DFT results

RbBiGeS4 in P21/c was studied in GGA-PBEsol, where its atomic volume equals 27 Å3/atom. When RbBiGeS4 (P21/c) is measured, the volume is 27.41 Å³/atom (153 K, diffraction).

dolerophanite (copper(II) oxysulfate) was studied in revPBE+D3, where its calculated min. direct gap equals 0.45 eV.